Simulation summary

At the DFT-HSE06 level, the InN$_{3}$ScY (1 1 0) surface [I4mm] (film thickness 7.0 Å) shows a computed E$_{g}$ of 1.78 eV. According to DFT-PBEsol, the GeN$_{4}$Si$_{2}$ (0 1 0) surface [P2$_{1}$/m] (film thickness 5.9 Å) has a VBM depth below vacuum of 5.99 eV. According to revPBE, a neutral C vacancy defect ($\mathrm{Vac_{C}}$) (next to 6 Ti) in AlCNbTi [P-3m1] (pure-element reservoirs, 32-atom supercell) (remark: doubtful: it includes the strain energy of another functional's geometry) has a formation energy E$_{f}$ of 2.93 eV. According to DFT-r2SCAN, the (001) surface of GeSiO4 [P21/c] (7.1 Å film) (remark: doubtful: it includes the strain energy of another functional's geometry) has a specific surface energy of 1.72 J m⁻². According to DFT (LDA), P on the O site ($\mathrm{P_{O}}$) (next to 3 Mg and 3 Zn) in MgO$_{2}$Zn [C2/m] (site fraction 1/16) (remark: doubtful: it includes the strain energy of another functional's geometry) has a ΔE$_{sub}$ of 7.38 eV. At the PBE+D3(BJ) level, a sheet of Pt5S2Se8 [C2/m] (1 layer) shows an energy of cleavage of 0.61 J m⁻². At the DFT (LDA) level, a neutral Ga vacancy (site 6 of 6) in Ga2PAs [Pm] (24-atom cell, from the pure elements) (remark: doubtful: it includes the strain energy of another functional's geometry) shows a formation energy E$_{f}$ of 3.92 eV. At the SevenNet-0 (machine-learned potential) level, the C$_{2}$KLaO$_{6}$ (1 0 0) surface [Pmn2$_{1}$] (film thickness 5.1 Å) shows a specific surface energy of 0.58 J m⁻². At the DFT-r2SCAN level, a (0001) slab of silicon nitride (~7 Å thick, outermost N replaced by Sb) shows a VBM depth below vacuum of 5.43 eV. According to PET-MAD-S 1.6 (machine-learned potential), FeSi-type osmium monosilicide [P2$_{1}$3] has an average volume per atom of 13.4 Å³ per atom. Experiment gives it a volume of 13.22 Å³/atom (diffraction). At the DFT (LDA) level, the Cu$_{2}$Si$_{2}$Th (1 0 0) surface [I4/mmm] (film thickness 4.1 Å) (remark: doubtful: it includes the strain energy of another functional's geometry) shows a specific surface energy of 1.88 J m⁻². According to PBE+U, MgVSbO6 [Cm] (remark: doubtful: it includes the strain energy of another functional's geometry) has an energy relative to the composition-weighted average of MgV$_{2}$O$_{6}$ and MgSb$_{2}$O$_{6}$ in their C2/m forms of 37.78 meV/atom. According to HSE06@PBE, a two-dimensional crystal of Cd$_{2}$Cl$_{6}$Zn [C2/m] (N = 2 layers) has a computed E$_{g}$ of 5.18 eV. At the DFT-PBEsol level, silver indium telluride [R-3m] shows an average volume per atom of 25.9 Å³ per atom. Experiment gives AgInTe2 (I-42d) a volume of 33.02 Å³/atom (diffraction). According to SevenNet-l3i5 (machine-learned potential), a neutral Li interstitial in rock-salt CaSe [Fm-3m] (32-atom cell, Se-rich) has a formation energy E$_{f}$ of -0.16 eV. According to r²SCAN+D3(BJ), a two-dimensional crystal of 3R-niobium disulfide (1L) has a density of states N(E) averaged over approximately E$_{F}$ ± 0.2 eV of 0.931 states/eV per atom.